AlGa5Sb6 [P3m1, trigonal] by PET-OMAD-S+D3(BJ) (machine-learned potential) => volume 27.6 A^3/atom
InSbSe3 [C2/m] by PBE+D3(BJ) => volume 25.5 A^3/atom
Sc2In2GaN5 [R3m], +2% uniaxial strain along [0001] by PET-OMat-S (machine-learned potential) => volume 11.9 A^3/atom
BC2N [P222_1, orthorhombic], biaxial ε∥ = -2.4%, (010) plane by PET-MAD-S 1.6 (machine-learned potential) => volume 5.6 A^3/atom
1T-SnSSe, biaxial ε∥ = +1.2%, (0001) plane by SevenNet-0+D3(BJ) (machine-learned potential) => volume 23.5 A^3/atom
zirconium silicate [Cmmm, orthorhombic] by CHGNet 0.3.0 (machine-learned potential) => volume 10.5 A^3/atom; vs observed: ZrSiO4 (I41/amd): volume = 10.91 Å³/atom (diffraction)
ordered MgHf0.5Zr0.5O3 [P4/mmm, tetragonal] by DFT-PBE => volume 13.7 A^3/atom
CSiO4 [P-6m2] by r2SCAN+D3(BJ) => volume 13.2 A^3/atom
ordered GaP0.25Sb0.5As0.25 [Pm, monoclinic] by DFT-PBE => volume 26.1 A^3/atom
HfZrTi2O8 [Cmm2] by MACE-MPA-0+D3(BJ) (machine-learned potential) => volume 11.6 A^3/atom
Ga4Sb3N [P-43m, cubic] by SevenNet-l3i5 (machine-learned potential) => volume 23.5 A^3/atom
ordered Hf0.25Zr0.25Ti0.5S2 [Cmm2, orthorhombic], biaxial ε∥ = -1%, (001) plane by DFT-PBE => volume 21.2 A^3/atom
cubic perovskite strontium hafnate by vdW-DF-C09 => volume 13.9 A^3/atom
Mn2FeTe3 [R-3c], +1.5% biaxial strain in the (0001) plane by DFT-PBEsol => volume 19.5 A^3/atom
WZrO4 [Pc, monoclinic] by DFT-PBE => volume 11.3 A^3/atom
α-alane (aluminum hydride), biaxial ε∥ = -1.6%, (0001) plane by DFT-PBE (remark: doubtful) => volume 8.4 A^3/atom; vs observed: unstrained AlH3 (Pnnm): volume = 9.52 Å³/atom (293 K, diffraction)